First-principles data

1. rhombohedral Na2HCl in R-3m, No. 166, (0001) plane strained biaxially by +1%: GGA-PBEsol (remark: without LO-TO splitting) highest zone-center phonon 647 cm⁻¹
2. cubic MnCoNiSi in F-43m, No. 216: SevenNet-l3i5 (machine-learned potential) (remark: without LO-TO splitting) highest zone-center phonon 288 cm⁻¹
3. CoC2N2S2, two-dimensional structure, in-plane uniaxial ε = +6%, ⊥ shortest lattice translation, other dimensions kept constant: GGA-PBE (remark: without LO-TO splitting) highest zone-center phonon 2060 cm⁻¹
4. In3PAsSb in Cm: PET-OMat-S (machine-learned potential) (remark: without LO-TO splitting) highest zone-center phonon 282 cm⁻¹
5. cubic Ni2AgSn in Fm-3m, No. 225: PET-OMat-S (machine-learned potential) (remark: without LO-TO splitting) highest zone-center phonon 198 cm⁻¹
6. KGeAsCl2 in P-6m2: PET-OMat-S (machine-learned potential) (remark: without LO-TO splitting) highest zone-center phonon 230 cm⁻¹
7. monoclinic Sr3Hf3Al16 in C2/m, No. 12: PET-OMAD-S (machine-learned potential) (remark: without LO-TO splitting) highest zone-center phonon 394 cm⁻¹
8. InSnTe2 in P4/mmm, -1% biaxial strain in the (001) plane: r2SCAN meta-GGA (remark: without LO-TO splitting) highest zone-center phonon 92 cm⁻¹
9. Sc4Y3N7 in Cm: PET-OMat-S (machine-learned potential) (remark: without LO-TO splitting) highest zone-center phonon 593 cm⁻¹
10. Li2CdPb in Fm-3m: PET-MAD-S 1.6 (machine-learned potential) (remark: without LO-TO splitting) highest zone-center phonon 288 cm⁻¹
11. hexagonal diamond Si in P63/mmc, +1.2% uniaxial strain along [1-100]: GGA-PBEsol (remark: without LO-TO splitting) highest zone-center phonon 501 cm⁻¹; vs measured: unstrained Si (4-layer polytype, P63/mmc): highest zone-centre phonon 516 cm⁻¹ (powder, Raman at room temperature)
12. trigonal BiNb2PS4 in P-3m1, No. 164: PET-OMAD-S (machine-learned potential) (remark: without LO-TO splitting) highest zone-center phonon 414 cm⁻¹
13. trigonal Mg3Sb2 in P-3m1, No. 164, with the lattice vectors of Mg3Bi2: PET-OMAD-S (machine-learned potential) (remark: without LO-TO splitting) highest zone-center phonon 227 cm⁻¹
14. Be2Zn3S3Se2 in R3m: GGA-PBEsol (remark: without LO-TO splitting) highest zone-center phonon 558 cm⁻¹
15. NbS2, sheet: GGA-PBEsol (remark: without LO-TO splitting) highest zone-center phonon 388 cm⁻¹
16. monoclinic TiNbNO3 in P2_1, No. 4, with the lattice vectors of ZrNbNO3: GGA-PBEsol (remark: without LO-TO splitting) highest zone-center phonon 776 cm⁻¹